Calculated properties

orthorhombic NbTaRaSe4 [Pbcm, no. 57] was studied in HSE06, where its mean atomic volume equals 26 Å³ per atom.
Within strained cells' stresses (r²SCAN), LaWN3 [R3c] (temperature: 600, bands: hse06, carriers: holes, doping: 19) is found to have a longitudinal (P-wave) modulus fed into AMSET of 258 GPa.
hexagonal Pt3Rb4S5 [P63/mcm, no. 193] was studied in HSE06, where its calculated E_gap equals 2.6 eV.
The (010) facet of orthorhombic BeRuSi [Fdd2, no. 43] was studied in r²SCAN, where its surface energy γ equals 2.3 J m⁻².
Within HSE06, orthorhombic Zn2HgSbI3 [Pmm2, no. 25] (carriers: both) is found to have a HSE06 electron effective mass along the lightest direction of 0.16 m_0, a m_e* (HSE06, heaviest direction) of 0.30 m_0, an electron density-of-states effective mass (HSE06) of 0.22 m_0, an assured m*_DOS,e (HSE06) of 0.22 m_0, a HSE06 Fermi surface complexity factor for electrons of 1 and an assured electron complexity factor (HSE06) of 1.
Within r²SCAN, from the Fermi surface, monoclinic V5Zr3Si [C2/m, no. 12] is found to have a ⟨ħω_p⟩ of 1.98 eV.
Cs3KSnO4 [P-1] was studied in HSE06, where its calculated E_gap equals 3.8 eV.
cubic BiLiSe2 [Fd-3m, no. 227] was studied in r²SCAN, where its shear modulus of elasticity equals 24 GPa and its elastic modulus (E) equals 59 GPa.
Nb6MoB8C3 [P-3m1] was studied in r²SCAN, where its net magnetization equals 0.0 μ_B/atom.
Within Boltzmann equation in r²SCAN+rVV10, tetragonal AlGaCu2Te4 [I-4, no. 82] is found to have a wave-like tunneling fraction of the lattice thermal conductivity at room temperature from the Boltzmann transport equation with r2SCAN of 0.58 %, a ratio of κ_L in the most conductive direction to that in the least conductive at room temperature (Boltzmann transport, r²SCAN) of 1.02, a smallest principal value of the lattice thermal conductivity tensor at room temperature from the Boltzmann transport equation with r²SCAN of 12.00 W/(m K), a r2SCAN Boltzmann-equation mean phonon linewidth relative to frequency at room temperature of 0.99 % and an isotropically averaged lattice contribution to the thermal conductivity at room temperature (vdW-corrected r2SCAN) of 12.1 W/(m K).
The (213) facet of tetragonal thallium dilead pentabromide [I4/mcm, no. 140] was studied in r²SCAN+rVV10, where its surface energy γ equals 0.3 J m⁻².
Within r²SCAN+rVV10, orthorhombic ZrLa2Se5 [Pnma, no. 62] is found to have a lattice contribution to the thermal conductivity at room temperature, maximized over direction (Boltzmann equation, r2SCAN functional) of 1.99 W/(m K).
Within r²SCAN+rVV10 with independent particles and HSE06's gap, where absorption reaches 1 per μm, Ba(IO3)2 [C2/c] (gap: HSE06, wavelength: 589, thickness: 500) (remark: by direct transitions alone, 0.11 eV above the indirect gap) is found to have an E(α = 1 μm⁻¹) of 5.03 eV.
W2TeS3 [R3m] was studied in r²SCAN, where its high-frequency dielectric constant ε_∞ (r2SCAN) equals 11.50.
Measurements on GaCsTe2 (C2/c) find a volume of 38.40 Å³/atom (diffraction). monoclinic GaCsTe2 [C2/c, no. 15] was studied in r²SCAN+rVV10, where its mean atomic volume equals 39 Å³ per atom.
The (102) facet of orthorhombic Ba2HgB2O6 [Pbca, no. 61] was studied in r²SCAN (remark: may be polar), where its surface energy γ equals 0.5 J m⁻².
Mg3InSb5Se6S6 [Cm] was studied in r²SCANh, where its mean atomic volume equals 28 Å³ per atom.
cubic HfLu3N4 [Pm-3m, no. 221] was studied in G0W0@r²SCAN (remark: a lower bound), where its inelastic lifetime τ of 2 eV holes in the G0W0 approximation equals 32.9 fs and its hole λ_inel (2 eV, G₀W₀) equals 14.6 nm.
Measurements on WSe2 (P63/mmc) find a bulk modulus of 72 GPa. hexagonal tungsten diselenide [P63mc, no. 186] was studied in r²SCAN+rVV10, where its bulk modulus K equals 52 GPa.
ThCr2Si2-type Co2RbSe2 was studied in r²SCAN, where its formation energy from the elements equals -0.6 eV/atom.
Within r²SCAN, the (10-17) surface of YSc2Zr2N5 [R3m] is found to have a surface energy γ of 1.8 J m⁻².
monoclinic Be2Mg3N3F [P21/m, no. 11] was studied in HSE06, where its mean atomic volume equals 9 Å³ per atom.
Within r²SCAN, tetragonal Al2Mo2GeSi [P4mm, no. 99] is found to have a shear modulus of elasticity of 103 GPa and an elastic modulus (E) of 258 GPa.
tetragonal InAuZn2Te4 [I-42m, no. 121] was studied in r²SCAN+rVV10, where its formation energy from the elements equals -0.4 eV/atom.
The (310) facet of tetragonal Sn4BiPTe4 [I4/m, no. 87] was studied in r²SCAN, where its surface energy γ equals 0.2 J m⁻².
Within linear response in r²SCAN, cubic holmium monosulfide [Fm-3m, no. 225] is found to have an electron-phonon coupling parameter λ_el-ph of 0.73.
Within r²SCAN+DMFT at 600 K with a fixed double counting, orthorhombic GaFeMn2 [Imm2, no. 44] is found to have a relative change in resistivity for a tenfold reduction in the assumed scattering rate of 1 %, a DMFT-calculated S²/ρ in the PM phase at 600 K of 0.0 μW/(cm K²) and a κ_el (DMFT, PM phase, T = 600 K) of 9.2 W/(m K).
Within r²SCAN, trigonal ScYO2Se [P3m1, no. 156] is found to have a formation energy from the elements of -3.3 eV/atom.
rhombohedral Ir3NiLa2 [R-3m, no. 166] was studied in r²SCAN, where its mean linear thermal expansion coefficient at room temperature within the full quasi-harmonic approximation (r2SCAN) equals 10.2 ppm/K, its r²SCAN fraction of the positive part of CTE(300 K) compensated by modes with γ_i < 0 equals 0.00 % and its abs(mean α_L(300–1000 K) − 8 × 10⁻⁶/K) by r²SCAN equals 1.9 ppm/K.
Within Boltzmann equation in PET-OMat, on a structure that the potential relaxed and DFT didn't, with La's mass set to 209, LaMnGaO5 [Pbam] (temperature: 300, mass of: La, mass: 209.0) is found to have a direction-averaged lattice thermal conductivity κ_lat at room temperature from the phonon BTE with a machine learning potential and one element's atomic mass altered of 8.34 W/(m K), an average isotopically pure lattice thermal conductivity at room temperature (BTE, machine-learning potential, atomic mass of one element changed) of 8.36 W/(m K), a phonon ⟨Γ/ω⟩ at room temperature (MLIP, BTE, modified mass for one element) of 1.55 %, a wave-like tunneling fraction of κ_L at room temperature from the Boltzmann transport equation with a machine learning potential and one element's atomic mass altered of 5.10 %, a 4ph share of the total scattering rate of heat-carrying phonons at room temperature (phonon BTE with an ML potential, mass substitution on one element) of 3.7 % and a phonon mean free path at 50% cumulative lattice thermal conductivity at room temperature (BTE, machine-learning potential, one element's mass changed) of 60.1 nm.
Within HSE06, Ge5Te4Se [R3m] is found to have a calculated E_gap of 0.8 eV.
Within r²SCAN, PdSi2 [Fm-3m] is found to have a formation energy from the elements of -0.1 eV/atom.